DFT results

MACE-MPA-0 (machine-learned potential) gives TiTa2VC4 [P4/mmm] a mean atomic volume of 10.4 Å³ per atom.

When unstrained YAs (Fm-3m) is measured, the volume is 24.21 Å³/atom (diffraction). PET-OMat-S (machine-learned potential) gives rock-salt YAs [Fm-3m] (-1.5% biaxial strain in the (001) plane) a mean atomic volume of 24.1 Å³ per atom.

LAK gives MgZnTe2 [P-4m2] (-3% biaxial strain in the (001) plane) a mean atomic volume of 31.5 Å³ per atom.

In the lab, unstrained AlAs (F-43m) shows a volume of 22.67 Å³/atom (diffraction). PBE+D3 predicts that AlAs (+1.6% biaxial strain in the (111) plane) has a mean atomic volume of 23.7 Å³ per atom.

When LiAlO2 (P41212) is measured, the volume is 10.43 Å³/atom (345 K, diffraction). DFT (PBEsol) gives alpha-LiAlO2 a mean atomic volume of 8.1 Å³ per atom.

Stillinger-Weber (force field) gives Zn2STe [P3m1] (at 2 GPa) a mean atomic volume of 23.8 Å³ per atom.

In experiments on unstrained NaBr (Fm-3m), the volume is 26.65 Å³/atom (305 K, diffraction). DFT (PBEsol) gives NaCl-type NaBr (-0.5% biaxial strain in the (110) plane) a mean atomic volume of 26.0 Å³ per atom.

MACE-MPA-0 (machine-learned potential) gives Ni3In2S2 shandite a mean atomic volume of 16.6 Å³ per atom.

r2SCAN meta-GGA predicts that CuAu-ordered Ga2PAs has a mean atomic volume of 21.5 Å³ per atom.

DFT (PBEsol) predicts that LaCo2B2 [I4/mmm] (+3% uniaxial strain along [001]) has a mean atomic volume of 13.0 Å³ per atom.

In experiments on unstrained Rb2S (Fm-3m), the volume is 37.31 Å³/atom (diffraction). MS2 predicts that antifluorite Rb2S [Fm-3m] (-1.6% biaxial strain in the (001) plane) has a mean atomic volume of 38.0 Å³ per atom.

In experiments on PtS (P42/mmc), the volume is 18.36 Å³/atom (diffraction). DFT (PBEsol) gives PtS [P4_2/mmc] a mean atomic volume of 18.3 Å³ per atom.